Simulation summary

LaScTa2O8 (Cm) by revPBE (remark: doubtful: it includes the strain energy of another functional's geometry) → formation energy per atom -2.99 eV per atom
ordered In0.4Ga0.6P (R3m), (11-20) facet, 4.0 Å thin film by GGA-PBEsol → ionization energy 5.54 eV
zinc telluride (F-43m), (110) facet, 4.4 Å thin film by GGA-PBE → calculated minimum direct band gap 2.358 eV; vs expt.: bulk ZnTe (F-43m): band gap 2.3 eV (300 K)
AgInSn (P3m1), (11-20) facet, 6.9 Å thin film by r2SCAN+D3(BJ) → DOS within ~0.2 eV of E_F 0.305 states/eV per atom
Si2CGe (P63mc) by GGA-PBEsol → DOS within ~0.2 eV of E_F 0.218 states/eV per atom
ordered Hf0.5Ti0.5N (P-6m2), (11-20) facet, 6.1 Å thin film by GGA-PBEsol → DOS within ~0.2 eV of E_F 0.660 states/eV per atom
OsRuAl4 (C2/m), (110) facet, 11.8 Å thin film by r²SCAN → calculated band gap 0.00 eV
calcium disilicide, (11-20) film, about 12 Å thick, with lanthanum in place of the outermost calcium by PBEsol+D3(BJ) → work function 3.77 eV
palladium silicide (I4/mmm), neutral Si_Pd, biaxial ε_∥ = +1.5% on (001), 24 atoms/cell by rev-vdW-DF2 → DOS within ~0.4 eV of E_F 0.452 states/eV per atom
Sn2SiGe3 (P3m1) by GGA-PBEsol → formation energy per atom 0.07 eV per atom
thenardite (Na2SO4) (Fddd) by GGA-PBE → unit cell dimension a 5.934 Å, cell length b 9.957 Å, unit cell dimension c 12.46 Å, D_calc 2.562 g/cm3, ⟨d_NN⟩ 1.745 Å, mean separation ⟨d⟩ between sulfur and its 4 closest neighbors 1.496 Å; vs expt.: a = 5.868, b = 9.829, c = 12.302 Å (diffraction, on the paper's own axes), density 2.663 g/cm³ (thenardite, 298 K, X-ray diffraction)
ordered Cd0.5Zn0.5F2 (Cmmm), (100) facet, 13.9 Å thin film by RPBE → ionization energy 8.21 eV
PtPdCu2 (C2/m) by EAM (force field) (remark: without LO-TO splitting) → top zone-centre optical mode 250 cm⁻¹
zinc-blende BP (F-43m), (110) surface, 9.6 Å film by GGA-PBEsol (remark: doubtful: it includes the strain energy of another functional's geometry) → γ_surf 2.17 J/m2
HfWO5 (Cc) by GGA-PBE (remark: doubtful) → hole effective mass (harmonic mean over directions) 2.873 m_0
Ta3Nb3PN5 (C2) by GGA-PBE → formation energy per atom -0.95 eV per atom
SnGe5N8 (Pm), neutral Cu interstitial, 28-atom cell, from the pure elements by GGA-PBEsol → E_f 2.08 eV
chalcopyrite CuBS2, (110) facet, 7.1 Å thin film by DFT-LDA → calculated band gap 1.48 eV; vs expt.: CuBS2 (I-42d): optical gap 3.61 eV (at an unstated temperature, by diffuse reflectance, on a powder)
ordered Ge0.25Si0.75O2 (P2/m), Ga_Si (site 1 of 2), sublattice concentration 1/12 by vdW-DF-cx → calculated largest gap near E_F 3.608 eV, calculated occupied-unoccupied gap 0.000 eV
CuAu-ordered GaSb0.5As0.5 by PET-OMat-S (machine-learned potential) → cell volume per atom 26.9 Å^3/atom
Cs6AuCuO2 (P-6m2) by WC → calculated largest gap near E_F 1.479 eV, calculated occupied-unoccupied gap 1.479 eV
TaWMoP3 (P3m1), Ti_Ta, sublattice concentration 1/4 by GGA-PBE → DOS within ~0.4 eV of E_F 0.418 states/eV per atom
zinc oxide, (10-10) film, about 11 Å thick, with magnesium in place of the outermost zinc by HSE06@PBE → calculated minimum direct band gap 2.823 eV
ZrPCl (P3m1), sheet, 1-layer slab by HSE06@PBE → calculated minimum direct band gap 2.911 eV